DFT results

crystal & space group & case & method & remark & result & measured \\
\hline
AlN & R3m & - & mBJ & doubtful & electron effective mass 0.51 m0 & - \\
Ag₂AsOF₅ & Imm2 & - & LAK & - & electron effective mass 0.53 m0 & - \\
C6H12 & P21/c & - & DD-RSH-CAM & - & computed bandgap 10.66 eV & - \\
LaAu & Pm-3m & - & HSE06 & - & computed bandgap 0.00 eV & - \\
Pd₂ScCaAs₂ & P3̄m1 & on the lattice of CaLaPd2As2 & r2SCAN & - & density of states within about 0.2 eV of the Fermi energy 0.401 states/eV per atom & - \\
carbon ditelluride (CTe₂) & P4₂/mnm & - & GW (G0W0@r²SCAN) & - & computed minimum direct energy gap 2.739 eV & - \\
Al₃PtNi₂ & P3m1 & - & PBEsol & - & E_form -0.37 eV per atom & - \\
triiron silicide (Fe₃Si) & Fm3̄m & -4.5% uniaxial strain along [111] & HSE06 & - & net spin moment 2.00 μB/atom & unstrained Fe3Si (Fm-3m): net moment 1.2 μB/atom (roughly) \\
Mg₆Ba₂Si₂Ge & Imm2 & - & r²SCAN-L & - & density of states within about 0.4 eV of the Fermi energy 0.374 states/eV per atom & - \\
orthorhombic bismuth iron oxide & - & - & MS-PBEl & not the ground state & computed bandgap 0.00 eV & - \\
Sn₂ZnHgSb₄ & Fmm2 & - & r2SCAN & - & mass per unit volume 6.196 g/cc; mean NN distance 2.711 Å & - \\
CoZn₂Nb & P4/mmm & - & HSE06 & - & density of states within about 0.2 eV of the Fermi energy 0.524 states/eV per atom; mean magnitude of the group velocity on the Fermi surface 5.741 10⁵ m/s & - \\
Ge₃Si₂C & P3m1 & +1% biaxial strain in the (10-10) plane & PBEsol & - & average volume per atom 18.3 Å³ per atom & - \\
C2As4O4Se3 & C2/c & - & LDA & - & electron effective mass 1.29 m0 & - \\
Cd₃Ag₃Mg₂ & P6̄m2 & +0.8% uniaxial strain along [1-100] & PBEsol & - & computed bandgap 0.00 eV & - \\
ScRhGeAl₄ & P4/mmm & - & PBEsol & - & second-order elastic constant C33 200.7 GPa; second-order elastic constant C44 49.30 GPa; isotropic Poisson ratio (VRH) 0.283; polycrystalline P-wave velocity 6.172 km s⁻¹; shear sound speed (polycrystalline) 3.398 km s⁻¹; Debye temperature derived from elastic moduli 441.8 K & - \\
HgLi₂SiS₂Se₂ & Fmm2 & - & HSE06 & - & length of lattice vector a 7.876 Å; unit cell dimension b 8.041 Å; unit-cell parameter c 11.25 Å; mass per unit volume 4.331 g/cc; mean NN distance 2.300 Å & - \\
Zn₄AgBa₅ & P4/mmm & - & r2SCAN & - & second-order elastic constant C33 36.78 GPa; second-order elastic constant C44 15.78 GPa; isotropic Poisson ratio (VRH) 0.257; polycrystalline P-wave velocity 2.826 km s⁻¹; shear sound speed (polycrystalline) 1.617 km s⁻¹; Debye temperature derived from elastic moduli 165.2 K & - \\
Pt₅Mo & P6̄2m & - & MACE-MPA-0 (machine-learned potential) & - & average volume per atom 15.6 Å³ per atom & - \\
Zn₂NiSc₃ & P4/mmm & - & r²SCAN-L & - & average volume per atom 17.5 Å³ per atom & - \\
beta-plumbous oxide & Pbcm & - & DD-RSH-CAM & - & computed bandgap 3.26 eV & band gap 2.8 eV (massicot) \\
Li₇Rh & Fm3̄m & - & LDA & - & density of states within about 0.2 eV of the Fermi energy 0.404 states/eV per atom & - \\
Cd₄MgS₄Te & I4̄m2 & - & r2SCAN & - & length of lattice vector a 4.253 Å; unit-cell parameter c 29.44 Å; mass per unit volume 4.553 g/cc; mean NN distance 2.558 Å & - \\
ReRu3Co2 & Amm2 & - & PBEsol & - & E_form -0.01 eV per atom & - \\
WV₂Si₆ & C222 & +1% uniaxial strain along [001] & MACE-MPA-0 (machine-learned potential) & - & strain energy Es 1.615 meV/atom; uniaxial stress (tension positive) 3.987 GPa & - \\
BiSr₂CsO₅ & Immm & - & HSE06 & - & computed minimum direct energy gap 2.957 eV & - \\
SnGeSi₄N₈ & I4̄ & - & PBEsol & - & average volume per atom 10.8 Å³ per atom & - \\
MoSr₃O₆ & C2/m & at 20 GPa & r2SCAN & - & median optical excitation energy 8.466 eV & - \\
In₂CuAu₂Ni & P3m1 & - & PET-OMat-S (machine-learned potential) & without LO-TO splitting & ω_max(Γ) 162 cm-1 & - \\
HgMgGe₂P₄ & I4̄ & +2.4% uniaxial strain along [001] & r2SCAN & - & average volume per atom 22.3 Å³ per atom & - \\
AlMg₂Si₂ & Immm & +0.8% uniaxial strain along [010] & LDA & - & average volume per atom 17.9 Å³ per atom & - \\
ditantalum pentoxide (Ta₂O₅) & P1̄ & - & LMBJ & - & electron effective mass 1.00 m0 & - \\